We ran PBE+D3(BJ) on Br substituting for Se (site 2 of 3) in HfSnSSe3 in P3m1 (8.33% Br) (remark: doubtful) and found that its total spin magnetic moment of the cell is 0.332 Bohr magnetons and its maximum site-projected spin moment is 0.054 Bohr magnetons.

When the point defect Snᵢ× in kesterite Cu₂ZnSnS₄ (32-atom host supercell) is calculated with PBE, the theoretical largest spacing between adjacent energy levels near the Fermi level is 0.409 eV and the theoretical ε(lowest unoccupied) − ε(highest occupied) is 0.409 eV.

We ran PBEsol on LuB₂C₂ in #127 and found that its atomic volume is 9 Å3/atom. When LuB2C2 (P4/mbm) is measured, the volume is 9.76 Å³/atom (diffraction).

We ran r2SCAN on cubic LaAlO₃ and found that its atomic volume is 11 Å3/atom. Experimentally, it has a volume of 11.11 Å³/atom (diffraction).

When Co₂NiSi₆ in #164 is calculated with PBEsol, the atomic volume is 13 Å3/atom.

We ran PBEsol on the point defect V_N× in Cu₄NH in #111 (24-atom simulation cell, +1.2% equibiaxial strain parallel to (001)) and found that its average nearest-neighbor outward relaxation at the defect site is -0.299 Å and its largest atomic shift in the host crystal is 0.300 Å.

When WReB in #69 is calculated with PBE, the atomic volume is 12 Å3/atom.

When the TiMo (100) surface in #65 (11.1 Å thick film) is calculated with LDA (remark: doubtful: it includes the strain energy of another functional's geometry), the surface energy is 2.9 J/m2.

When the BAlAsBi (11-20) surface in #160 (5.9 Å thick film) is calculated with MS2, the IP is 4.5 eV.

We ran PBE on the B3 AlSb (110) surface (13.2 Å thick film) and found that its surface energy is 0.5 J/m2.

We ran PBE on TiMo₄ in #87 and found that its atomic volume is 16 Å3/atom.

When In₂PAs in #31 is calculated with PBEsol, the lattice parameter a is 4.231 Å, the b-axis lattice constant is 8.474 Å, the lattice constant c is 5.972 Å, the density is 5.204 g/cm3, the mean nearest-neighbour distance is 2.567 Å and the average nearest-neighbor distance around In (CN = 4) is 2.591 Å.